cobalt diboride (No. 194) by r2SCAN+SOC → density of states N(E) averaged over approximately EF ± 0.2 eV 0.397 states/eV per atom
SnZnCa (No. 186), pressurized to 1.5 GPa by hybrid DFT (HSE06) → lowest optical-branch frequency at the BZ center (negative for an imaginary mode) 92.77 cm⁻¹
calcium ferrate(VI) (No. 88) by DFT (r2SCAN) → net magnetization 0.00 μB per atom
RbGe2N2I3 (No. 59) by DFT-PBEsol → D_calc 4.987 g/cm3, mean NN distance 2.361 Å, lattice parameter a 6.534 Å, unit-cell edge length b 19.66 Å, lattice parameter c 3.314 Å, first-shell ⟨d⟩ at the Ge site 1.827 Å
Ga2CuRh (No. 119), using the CoCuGa2 cell parameters by DFT-PBEsol (remark: without LO-TO splitting) → ω_max(Γ) 264 cm⁻¹
Pt3S2 (No. 155) by DFT-PBEsol → lowest optical-branch frequency at the BZ center (negative for an imaginary mode) 100.8 cm⁻¹
CrC (Fm-3m), +1.6% biaxial strain in the (110) plane by DFT (LDA) (remark: doubtful) → E(ε) − E(0) 7.628 meV per atom, avg. in-plane stress (+ = tension) 9.667 GPa
AlPS2Se2 (C2) by B1WC → calculated bandgap energy 2.79 eV
ZrPtS3Te (P3m1) by DFT (r2SCAN) → calculated minimum direct energy gap 0.776 eV
ZnAs2Te (No. 160) by rev-vdW-DF2 → E_form -0.07 eV/atom
rocksalt strontium selenide by PBE0@PBE → calculated bandgap energy 3.76 eV [observed: band gap 3.81 eV (NaCl structure, 2 K, indirect, X-Gamma)]
In5Mg3Au4 (No. 215) by DFT (r2SCAN) → mean atomic volume 22.6 Å³/atom
4H-tin(IV) sulfide, +2% (0001) biaxial strain, out-of-plane dimension fixed by r2SCAN+D3(BJ) → E(ε) − E(0) 9.086 meV per atom, avg. in-plane stress (+ = tension) 3.117 GPa
wolframite-type magnesium molybdate by BLYP → lowest optical-branch frequency at the BZ center (negative for an imaginary mode) 91.32 cm⁻¹
Cu10NiCo (No. 12) by EAM (force field) → K0 134 GPa
Fe6BGe2 (No. 189) by r2SCAN+rVV10 → net magnetization 1.52 μB per atom
C15 Ni2Hf (No. 227) by DFT (r2SCAN) → electrical resistivity at 300 K 57.8 micro-ohm cm
KSbS2 (No. 15), -0.75% [010] uniaxial strain by B1WC → calculated minimum direct energy gap 2.460 eV [observed: unstrained KSbS2 (C2/c): band gap 1.67 eV (polycrystal, 300 K, database entry flagged as not calculated)]
Sr2TiNbO6 (I4/m) by PET-OMAD-S (machine-learned potential) (remark: without LO-TO splitting) → ω_max(Γ) 795 cm⁻¹
HfNbTi2N4 (I4/mmm) by PET-OMAD-S (machine-learned potential) (remark: without LO-TO splitting) → ω_max(Γ) 635 cm⁻¹
t-zirconium dioxide, +2% [001] uniaxial strain by rigid-ion Morse (force field) (remark: doubtful) → E(ε) − E(0) 8.521 meV per atom, uniaxial normal stress (compression negative) 12.30 GPa
InMgI2Cl (No. 123) by MACE-MPA-0 (machine-learned potential) → highest Gamma-point phonon wavenumber of the calculated cell 341.5 cm⁻¹
BaFr2Cl4 (No. 139) by HISS (remark: without LO-TO splitting) → ω_max(Γ) 225 cm⁻¹
CdMg4S2Se3 (R3m) by DFT (LDA) → E_form -1.18 eV/atom